Simulation summary

Task: estimate the r²SCAN result for Sr2YSbO6 (space group Fm-3m) (remark: without LO-TO splitting).
Answer: highest zone-center phonon frequency 819 cm-1

Q: What does r2SCAN+rVV10 give for potassium germanium fluoride (K2GeF6) (space group P-3m1) (remark: without LO-TO splitting)?
A: The highest zone-center phonon frequency is 617 cm-1.
In experiments on K2GeF6 (P-3m1), the highest zone-centre phonon is 630 cm⁻¹ (powder, Raman).

Task: estimate the r2SCAN+rVV10 result for potassium sodium telluride (KNaTe) (space group P63/mmc) (remark: without LO-TO splitting).
Answer: highest zone-center phonon frequency 189 cm-1

Task: estimate the r2SCAN+rVV10 result for Tl2HgGeSe4 (space group I-42m) (remark: without LO-TO splitting).
Answer: highest zone-center phonon frequency 268 cm-1

Q: What does r2SCAN+rVV10 give for zinc monoselenide (ZnSe) (remark: without LO-TO splitting)?
A: The highest zone-center phonon frequency is 209 cm-1.
Experimentally, ZnSe (F-43m) has a highest zone-centre phonon of 205 cm⁻¹ (zinc blende, powder, 300 K, Raman scattering).

Q: What does r2SCAN+rVV10 give for Ba2SbI (space group R-3m) (remark: without LO-TO splitting)?
A: The highest zone-center phonon frequency is 112 cm-1.

Task: estimate the r²SCAN result for rubidium silicofluoride (Rb2SiF6) (space group Fm-3m) (remark: without LO-TO splitting).
Answer: highest zone-center phonon frequency 726 cm-1
Experimentally, it has a highest zone-centre phonon of 732 cm⁻¹ (powder, infrared absorption in Nujol mull).

Q: What does r2SCAN+rVV10 give for potassium gallium silicide (KGaSi) (space group P63/mmc) (remark: without LO-TO splitting)?
A: The highest zone-center phonon frequency is 383 cm-1.

Q: What does r²SCAN give for rubidium hexafluorostannate(IV) (Rb2SnF6) (space group P-3m1) (remark: without LO-TO splitting)?
A: The highest zone-center phonon frequency is 564 cm-1.

Q: What does r²SCAN give for barium bismuth scandium oxide (Ba2BiScO6) (space group Fm-3m) (remark: without LO-TO splitting)?
A: The highest zone-center phonon frequency is 713 cm-1.

Q: What does r²SCAN give for NaLiCdSe2 (space group P3m1) (remark: without LO-TO splitting)?
A: The highest zone-center phonon frequency is 335 cm-1.

Q: What does r²SCAN give for thallium hexafluoroaluminate (Tl3AlF6) (space group Fm-3m) (remark: without LO-TO splitting)?
A: The highest zone-center phonon frequency is 559 cm-1.

Q: What does r²SCAN give for cesium lithium thallium fluoride (Cs2LiTlF6) (space group Fm-3m) (remark: without LO-TO splitting)?
A: The highest zone-center phonon frequency is 431 cm-1.